{"formula": "Co1 Cr1 Fe1 Ga1", "sg": "F-43m", "xc": "MACE-MPA-0 (machine-learned potential)", "volume [Å³/atom]": 11.8}
{"formula": "Ir1 N2", "sg": "P21/c", "xc": "MACE-MPA-0 (machine-learned potential)", "remark": "doubtful", "volume [Å³/atom]": 9.3}
{"formula": "CaTaN2", "sg": "R-3m", "xc": "PBEsol", "volume [Å³/atom]": 11.8}
{"formula": "Cr3 Ir1", "sg": "Immm", "experiment": "Cr3 Ir1 (Pm-3n): volume 12.85 Å³/atom (diffraction)", "xc": "r2SCAN", "volume [Å³/atom]": 12.1}
{"formula": "Ge1 S1", "sg": "P3m1", "experiment": "Ge1 S1 (Pnma): volume 20.48 Å³/atom (diffraction)", "xc": "LDA", "volume [Å³/atom]": 21.2}
{"formula": "As1 Cu1 Se2", "sg": "Pnma", "xc": "rVV10", "volume [Å³/atom]": 23.4}
{"formula": "Co1 Cu1 Fe1 Ge1 Sn1", "sg": "Pmma", "xc": "vdW-DF2", "volume [Å³/atom]": 15.8}
{"formula": "CsRbAg6Te3S", "sg": "Cm", "xc": "MACE-MPA-0 (machine-learned potential)", "volume [Å³/atom]": 37.4}
{"formula": "Ge2 Ni6 Si2 Ti1", "sg": "Amm2", "xc": "HSE06", "volume [Å³/atom]": 12.1}
{"formula": "Ta2W2S7Se", "sg": "Cm", "xc": "rVV10", "volume [Å³/atom]": 19.6}
{"formula": "Ag1 K2 Li3 O8 V2", "sg": "P-4", "xc": "PBEsol", "volume [Å³/atom]": 12.9}
{"formula": "Mg4 O12 Ti3 Zr1", "sg": "P-1", "xc": "r2SCAN", "volume [Å³/atom]": 10.2}
{"formula": "Fe1 Mn2", "sg": "C2/m", "xc": "PBEsol", "volume [Å³/atom]": 10.1}
{"formula": "Ti5Co4Al", "sg": "P4/mmm", "xc": "EAM (force field)", "remark": "doubtful: it relaxed to a cell whose proportions differ from the given one's by over 8%", "volume [Å³/atom]": 14.8}
{"formula": "Ag4 Bi1 Ca1", "sg": "F-43m", "xc": "r2SCAN", "volume [Å³/atom]": 21.5}
{"formula": "Ba6 Mo1 O12 W1", "sg": "R-3", "xc": "PET-MAD-S 1.6+D3(BJ) (machine-learned potential)", "volume [Å³/atom]": 18.2}